First-principles data

We ran DFT-HSE06 on Y₃BiP₂ (space group P-3m1) and found that its calculated energy gap is 0.00 eV.
We ran DFT-HSE06 on CsAu(SeO4)2 (space group C2/m) and found that its calculated energy gap is 3.19 eV.
When HfZrGe2 (space group R-3m) is calculated with DFT-HSE06, the calculated energy gap is 0.00 eV.
When CeIn₂WO₈ (space group Cmmm) is calculated with DFT-HSE06, the calculated energy gap is 3.68 eV.
When Fr2RbAsF6 (space group Fm-3m) is calculated with DFT-r2SCAN, the calculated energy gap is 4.84 eV.
We ran DFT-r2SCAN on Y₃Pt₄Zn₄ (space group Immm) and found that its calculated energy gap is 0.00 eV.
When TaMnSi (space group Pnma) is calculated with DFT-r2SCAN, the calculated energy gap is 0.00 eV.
When YAs2O4Cl (space group P4212) is calculated with DFT-HSE06, the calculated energy gap is 4.31 eV.
We ran DFT-HSE06 on Pb₃Te₂I₂ (space group C2/m) and found that its calculated energy gap is 1.65 eV.
When RbPbCuF₆ (space group Imma) is calculated with DFT-HSE06, the calculated energy gap is 1.53 eV.
We ran DFT-HSE06 on Sr₂Au₄Sn₃Ge (space group P-4m2) and found that its calculated energy gap is 0.00 eV.
We ran DFT-HSE06 on ZnCo₃O₇ (space group R-3) and found that its calculated energy gap is 2.31 eV.
When W₃O₈ (space group P2/c) is calculated with r2SCAN+U, the calculated energy gap is 1.53 eV.
We ran r2SCAN+rVV10 on Fr2RbTaPo4 (space group I-42m) and found that its calculated energy gap is 1.44 eV.
When CaMn(PO4)2 (space group P-3) is calculated with r2SCAN+U, the calculated energy gap is 2.16 eV.
We ran GW (G₀W₀@r2SCAN) on SrSiTeO₆ (space group P312) and found that its calculated energy gap is 6.59 eV.
We ran DFT-r2SCAN on LuAgSi (space group P-62m) and found that its calculated energy gap is 0.00 eV.
When Cs2MgNiCl6 (space group P-3m1) is calculated with DFT-HSE06, the calculated energy gap is 4.52 eV.
When KYb₂F₇ (space group Cmmm) is calculated with DFT-HSE06, the calculated energy gap is 6.51 eV.
We ran DFT-HSE06 on PaO(OH)Se (space group P2₁/m) and found that its calculated energy gap is 1.22 eV.
When Rb₃Gd(BO₃)₂ (space group P-3m1) is calculated with DFT-r2SCAN, the calculated energy gap is 3.30 eV.
We ran r2SCAN+rVV10 on RbKGeSeS₂ (space group C2/m) and found that its calculated energy gap is 2.26 eV.
When Cr₂BrCl₃ (space group Pm) is calculated with r2SCAN+U+rVV10, the calculated energy gap is 1.53 eV.
When LaMgIrGe₂ (space group I-4m2) is calculated with DFT-HSE06, the calculated energy gap is 0.00 eV.
We ran r2SCAN+rVV10 on BaLa₅S₆ (space group C2/m) and found that its calculated energy gap is 0.00 eV.
We ran DFT-r2SCAN on Ca₄NpN₄ (space group C2/m) and found that its calculated energy gap is 0.51 eV.
We ran DFT-HSE06 on AgInF₄ (space group P2₁/c) and found that its calculated energy gap is 2.66 eV.
We ran DFT-HSE06 on LuPu2O4 (space group Fd-3m) and found that its calculated energy gap is 0.14 eV.
We ran DFT-HSE06 on In₄SnS₇ (space group Pc) and found that its calculated energy gap is 2.59 eV.
We ran GW (G₀W₀@r2SCAN) on Mg₂PdO₄ (space group Cmmm) and found that its calculated energy gap is 3.80 eV.
We ran DFT-HSE06 on ZrGeTe₄ (space group Cmc2₁) and found that its calculated energy gap is 0.75 eV. Measurements on it find an optical gap of 0.5 eV (roughly, an indirect gap, at room temperature, from a Tauc plot, on bulk flakes).
We ran DFT-HSE06 on CsMgSbCl₆ (space group P312) and found that its calculated energy gap is 4.34 eV.